Simulation summary

HISS predicts that TaCo<sub>2</sub>Ni (I-4m2, No. 119) ([100]–[001] shear strain: +4.5%) has a computed bandgap energy of 0.00 eV. HSE06 gives LiAgAlGaS4 (I-4) a computed bandgap energy of 3.53 eV. HSE06 predicts that TaW<sub>3</sub>Mo<sub>4</sub>Ru<sub>4</sub>Pt<sub>4</sub> (Immm, No. 71) ((001) biaxial strain, ε = -3%) has a computed bandgap energy of 0.00 eV. PBEsol gives CrRuIr<sub>2</sub> (P4/mmm, No. 123) (in the NbRuIr<sub>2</sub> lattice) a computed bandgap energy of 0.00 eV. HISS predicts that YMn₃Al₃GaO₁₂ (R3̄) (120° spin structure) has a computed bandgap energy of 5.43 eV. HSE06 predicts that HfVNi4 (Pmmn) has a computed bandgap energy of 0.00 eV. rVV10 gives C<sub>18</sub>H<sub>10</sub>Cl<sub>2</sub>P<sub>2</sub> (P2<sub>1</sub>/c, No. 14) a computed bandgap energy of 2.49 eV. vdW-DF3-opt1 gives TiNb<sub>3</sub>B<sub>4</sub> (Pmm2, No. 25) a computed bandgap energy of 0.00 eV. TPSS gives Ca<sub>3</sub>Au<sub>2</sub>AgTl<sub>3</sub> (P-62m, No. 189) ((0001) biaxial strain, ε = +3%) a computed bandgap energy of 0.00 eV. HSE12s predicts that Bi<sub>2</sub>O<sub>2</sub>Te (I4/mmm, No. 139) ([100]–[001] shear strain: +1.5%) has a computed bandgap energy of 0.27 eV. HSE06 predicts that Cd₂Zn₆SeSTe₆ (Cm) has a computed bandgap energy of 1.69 eV. PBEsol gives InGa3N3Sb (Cm) (+2.4% biaxial strain in the (001) plane) a computed bandgap energy of 0.00 eV. r²SCAN gives HgZn<sub>4</sub>SeTe<sub>4</sub> (Cm, No. 8) (pressure: 3 GPa) a computed bandgap energy of 1.09 eV. HSE06 gives AgAlGeO<sub>4</sub> (C2, No. 5) a computed bandgap energy of 2.96 eV. vdW-DF3-opt1 predicts that Sc<sub>3</sub>Ni<sub>2</sub>Cu (P-3m1, No. 164) ((0001) biaxial strain, ε = -0.8%) has a computed bandgap energy of 0.00 eV. HSE06+D3(BJ) predicts that Hf<sub>2</sub>PtS<sub>6</sub> (C2/m, No. 12) (pressure: 6 GPa) has a computed bandgap energy of 1.14 eV. LDA predicts that V6Zn2N (P4/mmm) has a computed bandgap energy of 0.00 eV. vdW-DF-cx predicts that C<sub>5</sub>H<sub>3</sub>ClN<sub>2</sub>O<sub>2</sub> (P1, No. 1) (pressure: 4 GPa) has a computed bandgap energy of 2.33 eV. HISS+SOC gives orthorhombic perovskite BaTiO<sub>3</sub> ([001]–[010] shear strain: +3.6%) a computed bandgap energy of 4.39 eV. In experiments on BaTiO3 (P4mm), the band gap is 3.3 eV (n-type). HSE06 predicts that Ag<sub>3</sub>SF<sub>2</sub> (Immm, No. 71) has a computed bandgap energy of 0.00 eV. HISS gives CdPb<sub>4</sub>Se<sub>3</sub>Te<sub>2</sub> (Cm, No. 8) a computed bandgap energy of 1.09 eV. HSE06 gives LiTiPb<sub>2</sub>O<sub>6</sub> (R3, No. 146) (+3% strain along the [1-100] axis, no transverse cell relaxation) a computed bandgap energy of 0.00 eV. AM05 gives AlBiO<sub>3</sub> (P-3m1, No. 164) a computed bandgap energy of 1.44 eV. r²SCAN gives La<sub>5</sub>PAs<sub>4</sub> (Immm, No. 71) (remark: doubtful: the gap is so narrow that the bands may be crossed or inverted) a computed bandgap energy of 0.06 eV. LDA predicts that Lu<sub>2</sub>TeS (R-3m, No. 166) has a computed bandgap energy of 0.00 eV. r²SCAN gives delta-Al<sub>3</sub>Ni<sub>2</sub> (P-3m1, No. 164) ([1-100]–[11-20] shear strain: +4.5%) a computed bandgap energy of 0.00 eV. r²SCAN gives C<sub>6</sub>H<sub>7</sub>NSe<sub>3</sub> (P2<sub>1</sub>/m, No. 11) a computed bandgap energy of 1.06 eV. BEEF-vdW gives Cu<sub>2</sub>RhAl<sub>3</sub> (P4/mmm, No. 123) a computed bandgap energy of 0.00 eV. TASK gives In<sub>2</sub>GaP<sub>2</sub>As (Immm, No. 71) a computed bandgap energy of 0.00 eV. HISS gives Lu<sub>2</sub>Br<sub>5</sub> (P2<sub>1</sub>/m, No. 11) (uniaxial strain ε = -3% along [010]) a computed bandgap energy of 0.00 eV. PBEsol0 gives La3CuSnSe7 (P63) (+2% biaxial strain in the (0001) plane, other dimensions held) a computed bandgap energy of 3.00 eV. GLLB-SC predicts that AgGaTe<sub>2</sub> (I-42d, No. 122) (pressure: 0.5 GPa) has a computed bandgap energy of 0.86 eV. Experimentally, AgGaTe2 (I-42d) at ambient pressure has a band gap of 1.32 eV.